Calculated properties

Calculations on LuNi2Si2 in I4/mmm (+2% uniaxial strain along [100]) with HSE yield a mean atomic volume of 14.5 Å3/atom.
With r²SCAN, we obtain for ScTaAg in P4/nmm a mean atomic volume of 19.3 Å3/atom.
Calculations on WTi5C3N3 in P4mm with DFT-LDA yield a mean atomic volume of 9.5 Å3/atom.
With AM05, we obtain for SrCu2O4 in I41/a a mean atomic volume of 12.0 Å3/atom.
With PET-MAD-S 1.6 (machine-learned potential), we obtain for ScAlN2 in P4/mmm a mean atomic volume of 10.0 Å3/atom.
Calculations on SbAlO3 in R3m with DFT-LDA yield a mean atomic volume of 10.9 Å3/atom.
With r²SCAN, we obtain for BaCuSn in P-6m2 a mean atomic volume of 30.1 Å3/atom.
In the lab, unstrained Sr2CuO3 (Immm) shows a volume of 14.54 Å³/atom (diffraction). Calculations on Sr2CuO3 in Immm (+1% biaxial strain in the (010) plane) with GGA-PBEsol yield a mean atomic volume of 14.4 Å3/atom.
Calculations on CaSeS in Cmcm with rev-vdW-DF2 yield a mean atomic volume of 24.3 Å3/atom.
Calculations on Nb2Pd3 in Immm (-1.5% uniaxial strain along [010]) with HSE yield a mean atomic volume of 15.7 Å3/atom.
In experiments on RbYS2 (R-3m), the volume is 26.95 Å³/atom (302 K, diffraction). Calculations on RbYS2 in P-3m1 with PET-OMAD-S (machine-learned potential) yield a mean atomic volume of 26.7 Å3/atom.
Calculations on TlInSe2O6F2 in Pm with PBEsol+D3(BJ) yield a mean atomic volume of 15.1 Å3/atom.